crystal  symmetry  system  functional  remark  result  experiment
roquesite (InCuS₂)  -  Tl incorporated on the In sublattice, dopant: Tl, 6.25%  HISS  -  theoretical largest eigenvalue gap in the neighborhood of the Fermi level 1.821 eV; theoretical occupied-unoccupied gap 1.821 eV  undoped InCuS2 (tetragonal, I-42d): band gap 1.5 eV (direct)
HgAl2SeTe3  P1  neutral Al vacancy (site 1 of 2), 35-atom cell  HSE  doubtful  theoretical largest eigenvalue gap in the neighborhood of the Fermi level 0.950 eV; theoretical occupied-unoccupied gap 0.950 eV  -
monoclinic ZnHgMgTe₃  Cm, No. 8  Bi incorporated on the Hg sublattice, 1/6 substitution  r²SCAN  doubtful: a missing or small moment may come from starting with too little spin, or none  theoretical largest eigenvalue gap in the neighborhood of the Fermi level 1.044 eV; theoretical occupied-unoccupied gap 0.000 eV  -
monoclinic VZrO₄  C2/m, No. 12  neutral Ar interstitial defect, simulation box of 36 atoms  HSE  -  theoretical largest eigenvalue gap in the neighborhood of the Fermi level 3.044 eV; theoretical occupied-unoccupied gap 3.044 eV; total spin magnetic moment of the cell 6 μB; maximum site-projected spin moment 0.794 μB  -
monoclinic ZnSr₂BaF₈  P2/m, No. 10  neutral Sr monovacancy, simulation box of 36 atoms  r²SCAN+rVV10  -  theoretical largest eigenvalue gap in the neighborhood of the Fermi level 5.973 eV; theoretical occupied-unoccupied gap 0.000 eV  -
tetragonal Zn₂SiO₄  I4̄2d, No. 122  In incorporated on the Zn sublattice, 1/12 substitution  PBEsol+D3(BJ)  -  theoretical largest eigenvalue gap in the neighborhood of the Fermi level 2.274 eV; theoretical occupied-unoccupied gap 0.000 eV  undoped Zn2SiO4 (willemite, R-3): band gap 5.4 eV
LaMnO3  Pnma  -  LC-ωPBE  doubtful: it relaxed to a cell whose proportions differ from the given one's by over 8%  theoretical largest eigenvalue gap in the neighborhood of the Fermi level 6.492 eV; theoretical occupied-unoccupied gap 6.492 eV; maximum site-projected spin moment 3.436 μB  band gap 1.1 eV (perovskite, optical measurements), ordered moment 3.7 μB (orthorhombic, for Mn, 4.2 K)
2H-ZnS  -  Re incorporated on the Zn sublattice, 1/24 substitution  r²SCAN+D3(BJ)  doubtful: the run may have ended in a false, metastable or unconverged electronic or spin state  theoretical largest eigenvalue gap in the neighborhood of the Fermi level 1.492 eV; theoretical occupied-unoccupied gap 0.000 eV  undoped ZnS (2H, P63mc): band gap 3.91 eV (2 K, gap at Gamma)
trigonal SnTi₂ZrS₈  P3m1, No. 156  -  LDA  -  theoretical largest eigenvalue gap in the neighborhood of the Fermi level 0.315 eV; theoretical occupied-unoccupied gap 0.315 eV  -
monoclinic Hf₃GeO₈  P2/m, No. 10  Y incorporated on the Hf sublattice (site 1 of 2), 1/6 substitution  DSH  doubtful  theoretical largest eigenvalue gap in the neighborhood of the Fermi level 4.092 eV  -
SnI₂O₆F₂  -  nanosheet  HISS  -  theoretical largest eigenvalue gap in the neighborhood of the Fermi level 6.038 eV; theoretical occupied-unoccupied gap 6.038 eV  -
perovskite VKF₃  Pm3̄m, No. 221  Sr incorporated on the K sublattice, 1/8 substitution  HSE  not the ground state; doubtful: the moment doesn't fit the electron count, so bands are partly filled on this k-mesh  theoretical largest eigenvalue gap in the neighborhood of the Fermi level 2.676 eV; theoretical occupied-unoccupied gap 0.000 eV; total spin magnetic moment of the cell 24.75 μB; maximum site-projected spin moment 2.446 μB  -
triclinic S₄O₁₅I₂  P1, No. 1  -  PBE0-1/3  -  theoretical largest eigenvalue gap in the neighborhood of the Fermi level 5.285 eV; theoretical occupied-unoccupied gap 5.285 eV  -
monoclinic VSr₂N₃  C2/c, No. 15  Ti incorporated on the vanadium sublattice, 1/4 substitution  r²SCAN+D3(BJ)-ATM  -  theoretical largest eigenvalue gap in the neighborhood of the Fermi level 1.717 eV; theoretical occupied-unoccupied gap 0.000 eV  -
orthorhombic SbAsTe₃  Pnma, No. 62  P incorporated on the As sublattice, 1/8 substitution  LDA  -  theoretical largest eigenvalue gap in the neighborhood of the Fermi level 0.418 eV; theoretical occupied-unoccupied gap 0.418 eV  -
LiNbO2  P63/mmc  -  RS-DDH  -  theoretical largest eigenvalue gap in the neighborhood of the Fermi level 2.391 eV; theoretical occupied-unoccupied gap 2.391 eV  -
Zn8SSe7  P3m1  -  r²SCAN+D3(BJ)-ATM  -  theoretical largest eigenvalue gap in the neighborhood of the Fermi level 1.977 eV; theoretical occupied-unoccupied gap 1.977 eV  -
orthorhombic ZnHg₂O₃  Cmc2₁, No. 36  -  r²SCAN0  -  theoretical largest eigenvalue gap in the neighborhood of the Fermi level 0.878 eV; theoretical occupied-unoccupied gap 0.878 eV  -
monoclinic Al₄NP₃  Cm, No. 8  -  GGA-PBEsol  -  theoretical largest eigenvalue gap in the neighborhood of the Fermi level 0.476 eV; theoretical occupied-unoccupied gap 0.476 eV  -
RaB2SnO6  R-3  -  HSE  -  theoretical largest eigenvalue gap in the neighborhood of the Fermi level 5.501 eV; theoretical occupied-unoccupied gap 5.501 eV  -
Y2I3  C2/m  La substituting for Y (9-fold site), 1 in 12  HISS  -  theoretical largest eigenvalue gap in the neighborhood of the Fermi level 0.940 eV; theoretical occupied-unoccupied gap 0.940 eV  -
trigonal GaIn₂Se₂S  P3m1, No. 156  neutral antisite In on the Ga sublattice (site 1 of 2), simulation box of 36 atoms  r²SCAN+D3(BJ)  -  theoretical largest eigenvalue gap in the neighborhood of the Fermi level 1.023 eV; theoretical occupied-unoccupied gap 1.023 eV  -
rhombohedral MoV₂TiO₆  R3, No. 146  Ta incorporated on the Ti sublattice, 1/4 substitution  HSE  doubtful  theoretical largest eigenvalue gap in the neighborhood of the Fermi level 0.762 eV; theoretical occupied-unoccupied gap 0.762 eV; total spin magnetic moment of the cell 9 μB; maximum site-projected spin moment 2.388 μB  -
orthorhombic SeO₂  Pmc2₁, No. 26  P incorporated on the Se sublattice (site 2 of 2), 1/8 substitution  B3PW91  -  theoretical largest eigenvalue gap in the neighborhood of the Fermi level 3.433 eV; theoretical occupied-unoccupied gap 3.433 eV; total spin magnetic moment of the cell 1 μB; maximum site-projected spin moment 0.284 μB  -
rhombohedral Zn₆MgS₇  R3m, No. 160  N incorporated on the S sublattice (site 7 of 7), 1/21 substitution  HSE  -  theoretical largest eigenvalue gap in the neighborhood of the Fermi level 3.272 eV; theoretical occupied-unoccupied gap 0.000 eV  -
tetragonal ZrHfO₄  I4₁/amd, No. 141  neutral antisite Zr on the Hf sublattice, simulation box of 24 atoms  evGW@r²SCAN  -  theoretical largest eigenvalue gap in the neighborhood of the Fermi level 5.358 eV; theoretical occupied-unoccupied gap 5.358 eV  -
cubic Zn₃BeS₄  P4̄3m, No. 215  Cd incorporated on the Zn sublattice, 1/12 substitution  HSE  -  theoretical largest eigenvalue gap in the neighborhood of the Fermi level 3.811 eV; theoretical occupied-unoccupied gap 3.811 eV  -
monoclinic GeGa₄Se₇  Pc, No. 7  Cl incorporated on the Se sublattice (site 2 of 7), 1/28 substitution  HSE06+SOC  -  theoretical largest eigenvalue gap in the neighborhood of the Fermi level 1.980 eV  -
Ga2SSe2  I41md  -  HLE16  -  theoretical largest eigenvalue gap in the neighborhood of the Fermi level 2.607 eV; theoretical occupied-unoccupied gap 2.607 eV  -
hexagonal LaHBr₂  P6₃/mmc, No. 194  -  TPSSh  -  theoretical largest eigenvalue gap in the neighborhood of the Fermi level 4.719 eV; theoretical occupied-unoccupied gap 4.719 eV  -
trigonal Zn₆S₅Se  P31m, No. 157  neutral S monovacancy (site 2 of 2), simulation box of 36 atoms  sX-LDA  -  theoretical largest eigenvalue gap in the neighborhood of the Fermi level 2.668 eV; theoretical occupied-unoccupied gap 2.668 eV  -
orthorhombic Cd₃Se₂Te  Fdd2, No. 43  neutral Cd monovacancy (site 2 of 3), simulation box of 24 atoms  HISS  -  theoretical largest eigenvalue gap in the neighborhood of the Fermi level 1.784 eV; theoretical occupied-unoccupied gap 1.784 eV  -